| compound | symmetry | case | functional | remark | result | expt. |
|---|---|---|---|---|---|---|
| MgPbS2 | Pmc21, no. 26 | on the lattice of MgHgS2 | r²SCAN | - | computed lowest direct bandgap 1.342 eV | - |
| PtNi6AgAl8 | Cmmm, no. 65 | - | vdW-DF3-opt1 | - | N(E) within ~0.4 eV of EF 0.368 states/eV per atom | - |
| Cu2MgCl4 | Aem2, no. 39 | at 2 GPa | PBEsol | doubtful | directionally averaged hole effective mass (harmonic mean) 1.567 m0 | - |
| Ca4RuO6 | R-3c, no. 167 | -2.4% uniaxial strain along [0001] | r²SCAN | - | lattice parameter along the a axis 9.443 Å; c lattice constant 10.83 Å; ρ 4.259 g/cc; nearest-neighbor distance averaged over all atoms 2.136 Å; minimum distance from O to its nearest neighbors 2.012 Å; maximum first-shell bond length around oxygen 2.012 Å | - |
| Ca4As2HBr | R-3m | - | PET-OMat-S+D3(BJ) (machine-learned potential) | - | cell volume per atom 24 Å^3/atom | - |
| ZrSnSe2S2 | P-4 | at 6 GPa | rSCAN | doubtful | directionally averaged hole effective mass (harmonic mean) 0.830 m0 | - |
| CdGe4Se5 | I4/mmm, no. 139 | - | PBEsol | - | frequency of the lowest Γ-point optical mode (negative values denote imaginary frequencies) -69.64 cm⁻¹ | - |
| MAX-phase Mo2GaC | - | - | PET-MAD-S 1.6 (machine-learned potential) | - | cell volume per atom 13 Å^3/atom | - |
| CdAl4As2P2S | Pm | +0.75% biaxial strain in the (001) plane | HSEsol | - | computed lowest direct bandgap 2.270 eV | - |
| ordered In0.625Ga0.375S | Pm, no. 6 | - | PBEsol | doubtful | lattice parameter along the a axis 4.391 Å | - |
| TiMoSe2Te2 | P3m1, no. 156 | +1.6% biaxial strain in the (0001) plane | r2SCAN+rVV10 | doubtful: the average over energy may be far from the value at the Fermi level itself, and can even change the other way | N(E) within ~0.2 eV of EF 0.276 states/eV per atom | - |
| Ag2SiO3 | P212121, no. 19 | +1.5% biaxial strain in the (001) plane | r²SCAN | - | lattice parameter along the a axis 4.618 Å; lattice parameter b 7.089 Å; c lattice constant 9.886 Å; ρ 5.989 g/cc; nearest-neighbor distance averaged over all atoms 1.822 Å; minimum distance from Ag to its nearest neighbors 2.143 Å | Ag2SiO3 (P212121): a = 4.527, b = 7.108, c = 9.959 Å (diffraction, on the paper's own axes); unstrained Ag2SiO3 (orthorhombic, P212121): density 6070 kg/m³ |
| H4NiO2F2 | C2/m | - | PBEsol+DMFT | - | largest paramagnetic-state d-shell local moment at long times 1.911 μ_B; instantaneous d-shell moment (maximum over sites) 1.933 μ_B | - |
| W | Pm-3n | -1.5% uniaxial strain along [110] | PET-OMat-S (machine-learned potential) | - | energy difference ΔE with respect to the unstrained lattice 3.388 meV/atom; longitudinal stress in uniaxial tension (+) or compression (−) -4.453 GPa | - |
| Mg2AsP7 | P1 | -2% uniaxial strain along [001] | r²SCAN | - | energy difference ΔE with respect to the unstrained lattice 3.061 meV/atom; longitudinal stress in uniaxial tension (+) or compression (−) -2.411 GPa | - |
| ZrIr2Pt | P4/mmm, no. 123 | - | RPA@r2SCAN | - | formation enthalpy -0.9 eV atom⁻¹ | - |
| Ga2B3NP4 | R3m, no. 160 | - | HSE06 | - | N(E) within ~0.2 eV of EF 0.024 states/eV per atom | - |
| Bi2RuFeO6 | P4/mmm | at 5 GPa | HSE06 | - | highest spin moment of any atom 4.151 μ_B | - |
| In3Al2Ga2N2As5 | Cm, no. 8 | - | r2SCAN+D3(BJ)-ATM | - | cell volume per atom 21 Å^3/atom | - |
| Ti3Cr2 | R-3m | on the lattice of Ti3Mo2 | r²SCAN | - | N(E) within ~0.2 eV of EF 0.788 states/eV per atom | - |
| Na2LiNiH6 | Fm-3m, no. 225 | at 9 GPa | PBEsol | - | cell volume per atom 8 Å^3/atom | - |
| NaAlSi | P4/nmm | - | vdW-DF-cx | without LO-TO splitting | highest Γ-point phonon frequency 398 cm⁻¹ | - |
| Ba2ScSe4 | I4/mmm, no. 139 | - | SevenNet-l3i5 (machine-learned potential) | - | frequency of the lowest Γ-point optical mode (negative values denote imaginary frequencies) 26.44 cm⁻¹ | - |
| Hf2CrNi | P4/mmm, no. 123 | on the lattice of Hf2CrPt | HSE06 | - | computed E_gap 0.0 eV | - |
| ordered ScSn0.75Ge0.25 | Pmm2, no. 25 | - | MACE-MPA-0 (machine-learned potential) | - | frequency of the lowest Γ-point optical mode (negative values denote imaginary frequencies) 36.02 cm⁻¹ | - |
| MgBe3Se4 | P-43m | - | B1WC | - | cell volume per atom 19 Å^3/atom | - |
| Hf3GeN | Cmcm, no. 63 | +1.6% biaxial strain in the (100) plane, other dimensions held | r²SCAN | - | nearest-neighbor distance averaged over all atoms 2.361 Å; minimum distance from N to its nearest neighbors 2.242 Å; maximum first-shell bond length around nitrogen 2.297 Å | - |
| Ca2N2Br | C2/c, no. 15 | +1% biaxial strain in the (010) plane | PET-MAD-S 1.6 (machine-learned potential) | - | cell volume per atom 18 Å^3/atom | - |
| TiCo2As2 | P-3m1, no. 164 | - | r²SCAN | - | N(E) within ~0.2 eV of EF 0.732 states/eV per atom | - |
| InGa5BN7 | R3m, no. 160 | - | PBEsol | - | cell volume per atom 11 Å^3/atom | - |
| LaSb2O4Cl | P4/mmm | - | r²SCAN | - | formation enthalpy -2.2 eV atom⁻¹ | - |
| Ni2CuIn4 | R-3m, no. 166 | on the lattice of Ni2CuSn4 | r²SCAN | - | N(E) within ~0.2 eV of EF 0.504 states/eV per atom; Voigt–Reuss–Hill shear modulus 24.51 GPa; aggregate Young's modulus Y (VRH) 67.43 GPa; second-order elastic constant C11 116.9 GPa; second-order elastic constant C12 78.10 GPa; second-order elastic constant C13 78.45 GPa | - |